{"compound": "bismuth oxyselenide (Bi2O2Se)", "space_group": "I4/mmm, No. 139", "system": "biaxially strained by +1.5% in the (110) plane", "method": "PET-MAD-S 1.6 (machine-learned potential)", "average volume per atom [Å^3/atom]": 19.0, "experimental value": "unstrained Bi2O2Se (I4/mmm): volume = 18.49 Å³/atom (diffraction)"}
{"compound": "orthorhombic perovskite yttrium indium oxide", "system": "biaxially strained by +0.8% in the (010) plane", "method": "r2SCAN+D3(BJ)", "average volume per atom [Å^3/atom]": 12.9, "experimental value": "unstrained YInO3 (P63cm): volume = 13.86 Å³/atom (diffraction)"}
{"compound": "scandium oxysulfide (Sc2O2S)", "space_group": "P-3m1, No. 164", "method": "LAK", "average volume per atom [Å^3/atom]": 13.9, "experimental value": "Sc2O2S (P63/mmc): volume = 13.43 Å³/atom (diffraction)"}
{"compound": "Ca4Zr3PbO12", "space_group": "Im-3m", "method": "BEEF-vdW", "average volume per atom [Å^3/atom]": 14.5}
{"compound": "Mg2CaTe3", "space_group": "C2/m, No. 12", "method": "r²SCAN", "average volume per atom [Å^3/atom]": 28.3}
{"compound": "dimanganese nitride (Mn2N)", "space_group": "P63/mmc, No. 194", "method": "vdW-DF-cx", "average volume per atom [Å^3/atom]": 8.5}
{"compound": "InAuTe2", "space_group": "I-42d, No. 122", "method": "r²SCAN", "average volume per atom [Å^3/atom]": 33.4}
{"compound": "AuCoSr2N", "space_group": "P4/mmm, No. 123", "method": "LDA", "average volume per atom [Å^3/atom]": 19.3}